First-principles data

ZrSnS2Te2, P substituting for S (next to 2 Sn and 1 Zr) in a sheet, 1 in 12 by SevenNet-0 (machine-learned potential) => substitution energy 0.99 eV
LaNiGe2 [Cmcm], (001) surface, 4.2 Å film by PBEsol+DMFT => maximum PM-phase persistent d-shell moment 0.090 Bohr magnetons, largest equal-time local magnetic moment of any d shell 1.007 Bohr magnetons, quasiparticle mass renormalization 1.122
monoclinic ordered In₀.₆Al₀.₄P(010) surface [Cm], 8.1 Å thin film by r2SCAN => theoretical bandgap 1.77 eV; vs experiment: In0.6Al0.4P (alloy, P63mc): band gap 2.23 eV (nanostructure, 300 K, photoluminescence)
rhombohedral CaCuF₆ [R3̄], neutral vacancy on the Cu sublattice, 32-atom host supercell, chemical potentials taken from the elemental phases by r2SCAN => formation energy 8.94 eV
cubic Ti₆PdSb [Pm3̄] by MS0 => DOS within ~0.4 eV of EF 1.061 states/eV per atom
monoclinic Au₃Ag₂In₃ [C2/m], neutral Au-on-In antisite (next to 3 Ag, 5 Au and 2 In), 24-atom host supercell, chemical potentials taken from the elemental phases by OFR2 (remark: doubtful: it includes the strain energy of another functional's geometry) => formation energy 0.38 eV
monoclinic Cd₂HgO₃ [Cc] by HLE17 => theoretical bandgap 0.75 eV
orthorhombic SrCaAg₃(001) surface [Cmcm], 9.3 Å thin film by r2SCAN => average nearest-neighbor distance 2.937 Å, z_max − z_min of the slab's atomic positions 7.177 Å, minimum interatomic distance 2.724 Å
Ti2RuCoSi2 [Pmn21], (100) surface, 7.6 Å film by r2SCAN => average nearest-neighbor distance 2.341 Å, z_max − z_min of the slab's atomic positions 6.191 Å, minimum interatomic distance 2.168 Å
monoclinic Rb₂Ag₄S₃ [C2/m], Br-on-S substitution (site 3 of 3), site fraction 1/12 by SG4 (remark: doubtful: it includes the strain energy of another functional's geometry) => substitution energy -0.05 eV
orthorhombic Ru₂SnPb₃ [Fmm2] by r2SCAN => speed of sound (shear waves, polycrystal) 2.001 km/s, θD from elastic constants 240.3 K
rhombohedral CaZrP₂ [R3m] by PET-OMAD-S (machine-learned potential) => isotropic shear modulus μ (Hill approximation) 38.10 GPa, Young's modulus (Voigt–Reuss–Hill average) 98.94 GPa, C11 121.4 GPa, C12 54.72 GPa, C13 58.21 GPa, C33 157.2 GPa
monoclinic InBiO₄ [P2/c], Zn-on-In substitution, site fraction 1/4 by MS2 (remark: doubtful: the run may have ended in a false, metastable or unconverged electronic or spin state) => net spin magnetic moment per cell 0.181 Bohr magnetons, maximum local spin moment 0.039 Bohr magnetons
monoclinic SrBi₂O₄ [C2/m], Na-on-Bi substitution (site 2 of 2), site fraction 1/8 by MACE-MPA-0 (machine-learned potential) (remark: doubtful: it includes the strain energy of another functional's geometry) => substitution energy 1.81 eV
tetragonal WTiO₄ [I4₁md] by PET-OMAD-S (machine-learned potential) => B0 238 GPa
w-BN by LDA => theoretical largest gap near EF 5.043 eV, theoretical electronic gap between occupied and empty levels 5.043 eV; vs experiment: BN (hexagonal (α-BN), P63/mmc): band gap 6.0 eV (approximate)
Ba4ZnIn2 [I4/mmm], Al substituting for In, 1 in 8 by r2SCAN => substitution energy 0.91 eV
trigonal ordered Hf₀.₂Zr₀.₈Se₁.₄Te₀.₆ [P3m1] by SCAN+rVV10 => ΔHf -1.34 eV per atom
trigonal Na₂IrF₆ [P3̄1m] by r2SCAN => a 5.442 Å, c 4.631 Å
orthorhombic LiCaBi(100) surface [Pnma], 3.8 Å thin film by HSE12s => theoretical lowest direct bandgap 1.310 eV
WC-type NbN [P6̄m2], Ni-on-Nb substitution, site fraction 1/18 by r2SCAN => DOS within ~0.4 eV of EF 0.163 states/eV per atom
tetragonal NbPdGa(110) surface [I4mm], 10.2 Å thin film by HISS => DOS within ~0.2 eV of EF 0.469 states/eV per atom
LiSrP [P-6m2], (11-20) surface, 10.6 Å film by PBEsol => theoretical lowest direct bandgap 0.403 eV
V2CuGa [P21/m], (010) surface, 4.7 Å film by HISS (remark: doubtful: it includes the strain energy of another functional's geometry) => surface energy 2.16 J/m^2